{"formula": "manganese titanate-I", "experiment": "volume 10.89 Å³/atom (diffraction)", "xc": "r2SCANh", "volume [Å³ per atom]": 11}